First-principles data

Sr3PBr3 [Pm-3m] by PET-MAD-S 1.6 (machine-learned potential) => G_VRH 20.28 GPa, polycrystalline Young's modulus (Hill) 50.35 GPa, C11 80.97 GPa, C12 8.21 GPa, C44 13.42 GPa, Poisson's ratio (Hill) 0.241
Pb4GeSn3 [Cmm2, orthorhombic], +3.6% axial strain in the [001] direction by LDA (remark: without LO-TO splitting) => ω_max(Γ) 192 cm⁻¹
Al2MgO4 spinel [Fd-3m, cubic], -1% axial strain in the [110] direction by PBEsol => energy relative to the unstrained structure 0.794 meV atom⁻¹, uniaxial stress (tension positive) -2.687 GPa
Y-Pt-Sn compound Y2Pt2Sn [Immm, orthorhombic] by PBEsol => enthalpy of formation -1.10 eV/atom
palladium silicide (Pd2Si) [P-62m, hexagonal] by r2SCAN => V/N 14.2 Å³/atom; vs expt.: volume 13.94 Å³/atom (diffraction)
Nb2Te [P4/nmm] by r²SCAN+D3(BJ) => frequency of the lowest Γ-point optical mode (negative values denote imaginary frequencies) 37.61 cm⁻¹
Al2CdSeTe3 [P1, triclinic] by EV93 (remark: doubtful) => electron band mass 0.22 m_0
Sb6O8S [R-3, rhombohedral] by SevenNet-0 (machine-learned potential) => C44 1.69 GPa, maximum phonon frequency at Γ (simulation cell) 636.2 cm⁻¹, Poisson's ratio (Hill) 0.374, longitudinal acoustic velocity (polycrystalline average) 2.360 km/s, polycrystalline shear wave velocity 1.059 km/s, Debye temperature derived from elastic moduli 134.3 K
In4BiSb3 [I4mm], at 0.5 GPa by HSE06 => V/N 29.0 Å³/atom
Al2Ga2P3Sb [R3m, rhombohedral] by mBEEF => enthalpy of formation -0.44 eV/atom
CrTiSi3C5 [P3m1] by LDA => largest single-site spin moment (m_max) 1.779 Bohr magnetons
MgRh2Al [P4/mmm] by HSE06 (remark: without LO-TO splitting) => ω_max(Γ) 371 cm⁻¹